DFT results

PBE0@PBE predicts that YNbO$_4$ in P2/c, monoclinic has a calculated band gap of 6.11 eV. When YNbO4 (monoclinic fergusonite, C2/c) is measured, the band gap is 4.55 eV (powder, UV-vis diffuse reflectance).
DFT-PBE predicts that In$_2$GaSn$_3$ in I$\bar{4}$m2, tetragonal has a density of states within about 0.4 eV of the Fermi level of 0.581 states/eV per atom and a highest zone-centre vibration of the computed cell of 142.1 cm⁻¹.
DFT-PBE gives the (001) surface of anatase-type ZrO$_2$ in I4$_1$/amd, tetragonal (slab thickness = 13.5 Å) an ionization potential of 5.92 eV.
DFT (LDA) gives the (111) surface of L12 Fe$_3$Ge (slab thickness = 8.3 Å) a density of states within about 0.2 eV of the Fermi level of 0.716 states/eV per atom, a spin polarisation near the Fermi level of -48.09 % and a largest spin moment on one atom of 2.432 μB.